DFT results

When Co3Pt3Al2 (space group Fmmm) (spins alternating (001) planes) is calculated with GGA-PBE, the density of states within about 0.4 eV of the Fermi level is 1.089 states/eV per atom and the largest spin moment on one atom is 1.200 μB.

We ran MACE-MPA-0 (machine-learned potential) on ordered Mg0.25Cd0.5Zn0.25O (space group #156) ((11-20) plane strained biaxially by -1.5%) and found that its energy relative to the unstrained cell is 2.910 meV/atom and its mean in-plane stress, positive in tension is -2.080 GPa.

When cubic cesium lead trifluoride is calculated with GGA-PBE, the volume is 23 Å³ per atom. As measured, it has a volume of 21.77 Å³/atom (diffraction).

When cubic rubidium zinc fluoride (applied [110]–[001] shear of +1.5%) is calculated with HSE06@PBE, the calculated band gap is 6.3 eV.

We ran HSE06@PBE on quartz-type boron phosphate (space group #152) and found that its calculated band gap is 9.3 eV.

We ran r²SCAN on NiIn2 (space group Fm-3m) (remark: without LO-TO splitting) and found that its top optical phonon is 179 cm⁻¹.

We ran GGA-PBEsol on Sn2SeTe (space group Cm) (on the lattice of Ge2SeTe) and found that its density of states within about 0.4 eV of the Fermi level is 0.182 states/eV per atom.

We ran GGA-PBE on CuAu-ordered In0.5Ga0.5P ((001) plane strained biaxially by -1%) and found that its lowest optical phonon at the zone centre (negative if imaginary) is 79.92 cm⁻¹.

When Al6WZr (space group #12) is calculated with r²SCAN (remark: doubtful: it includes the strain energy of another functional's geometry), the energy of formation is -0.3 eV per atom.

When CuMg4Ni (space group #180) is calculated with GGA-PBE, the energy of formation is -0.2 eV per atom.

We ran GGA-PBEsol on Ca3Zn2CdS3Se3 (space group P31m) (remark: doubtful) and found that its hole mass (harmonic mean over directions) is 0.342 m_e.

We ran PBE+D3(BJ) on CdSnTe2 (space group #160) and found that its lattice constant a is 4.414 Å, its lattice constant c is 24.81 Å, its density is 5.788 g/cm³, its mean distance to the nearest neighbour is 2.841 Å, its shortest distance from Sn to its first shell of neighbours is 2.864 Å and its longest distance from Sn to its first shell of neighbours is 2.962 Å.

We ran GGA-PBEsol on ReW3 (space group #10) (remark: without LO-TO splitting) and found that its top optical phonon is 217 cm⁻¹.

We ran GGA-PBE on ordered Sn0.2Si0.1Ge0.7C (space group #5) (applied [100]–[001] shear of +1.5%) and found that its mean electron mass is 0.34 electron masses.

We ran r²SCAN on GePdTa (space group #129) (using the VPdGe cell parameters) and found that its density of states within about 0.2 eV of the Fermi level is 0.544 states/eV per atom.

We ran GFN1-xTB (tight binding) on 19H-silicon carbide (under biaxial strain of +2.25% in the (11-20) plane, other dimensions fixed) and found that its hole mass (harmonic mean over directions) is 1.137 m_e. Measurements on unstrained SiC (4H, P63mc) find a hole mass of 1 m_e (300 K).